Simulation summary

When the rhombohedral ordered Mg0.5Zn0.5O(10-10) surface in R-3m, #166 (3.5 Å thin film) is calculated with HSE06@PBE, the electron affinity is 3.70 eV.

When the trigonal ordered Cd0.5Hg0.5Se(11-20) surface in P3m1, #156 (6.5 Å thin film) is calculated with PBEsol, the electron affinity is 4.30 eV.

When a two-dimensional crystal of rhombohedral ordered In0.5Ga0.5S0.5Se0.5 in R3m, #160 (1L nanosheet) is calculated with HSE06@PBE (remark: doubtful), the electron affinity is 4.21 eV.

When a sheet of HfSnSe4 in C2/m (1 layer) is calculated with LDA, the electron affinity is 5.46 eV.

When a neutral Se vacancy (next to 1 Ga and 2 In) in a sheet of InGaSe2 (48-atom cell) is calculated with LDA (remark: doubtful), the electron affinity is 4.12 eV.

When the (11-20) surface of α-GeTe in R3m (8.3 Å film) is calculated with HSE06@PBE, the electron affinity is 3.81 eV. In experiments on GeTe (R3m), the electron affinity is 4.2 eV (2e+20 carriers per cm³, from Al-Al2O3-GeTe junction, tunnelling).

We ran r2SCAN on the (11-20) surface of Zn5SeTe4 in R3m (4.2 Å film) and found that its electron affinity is 2.81 eV.

We ran RPBE on a sheet of WMoTe4 in C2/m (1 layer) and found that its electron affinity is 3.55 eV.

When the trigonal Al2GaN3(11-20) surface in P3m1, #156 (9.4 Å thin film) is calculated with PBE, the electron affinity is 3.39 eV.

We ran PBE on the orthorhombic BiISe(010) surface in Pnma, #62 (8.4 Å thin film) and found that its electron affinity is 3.82 eV. Experimentally, BiISe (Pnma) has an electron affinity of 4.1 eV (film, UPS ionisation energy minus the measured optical gap).

When the CuPt-ordered In0.5Al0.5P(11-20) surface (4.0 Å thin film) is calculated with HSE06@PBE, the electron affinity is 3.43 eV.

When a (101)-cut slab of O2Ti (about 10 Å thick, with selenium in place of the outermost oxygen) is calculated with PBE, the electron affinity is 5.43 eV.

We ran PBE on the rhombohedral ordered Cs0.5Rb0.5H(11-20) surface in R-3m, #166 (4.4 Å thin film) and found that its electron affinity is 0.89 eV.

When the (10-10) surface of w-BN in P63mc (13.3 Å film) is calculated with PBEsol, the electron affinity is 2.73 eV. When BN (cubic, F-43m) is measured, the electron affinity is -0.3 eV.

We ran LDA on the tetragonal ordered Si0.5Ge0.5C(100) surface in P-4m2, #115 (4.7-Å-thick slab passivated with hydrogen) and found that its electron affinity is 2.43 eV.

When a two-dimensional crystal of 1T-HfSe2 (2-layer slab) is calculated with rev-vdW-DF2, the electron affinity is 5.16 eV.

We ran HSE06@PBE on the rhombohedral AlBN2(11-20) surface in R3m, #160 (7.1 Å thin film) and found that its electron affinity is 2.37 eV.

When the (110) surface of YSc3InN5 in I4mm (6.9 Å film) is calculated with LDA, the electron affinity is 3.04 eV.

We ran PBEsol on the (11-20) surface of InYAl2N4 in P3m1 (5.1 Å film) and found that its electron affinity is 3.29 eV.

We ran rSCAN on a two-dimensional crystal of ordered Sn0.2Ge0.8S1.4Se0.6 (remark: doubtful) and found that its electron affinity is 5.74 eV.

We ran LDA on a two-dimensional crystal of orthorhombic ordered GeS0.5Se0.5 in Pmc21, #26 (2-layer slab) (remark: doubtful) and found that its electron affinity is 3.89 eV.

We ran HSE06 on a two-dimensional crystal of tetragonal OPb in P4/nmm, #129 (4-layer slab) and found that its electron affinity is 2.43 eV.

We ran PBE on the trigonal Al2InSb3(11-20) surface in P3m1, #156 (4.5 Å thin film) and found that its electron affinity is 3.70 eV.

We ran LDA on the rhombohedral O8Ti3Zn2(0001) surface in R-3m, #166 (9.4 Å thin film) and found that its electron affinity is 4.72 eV.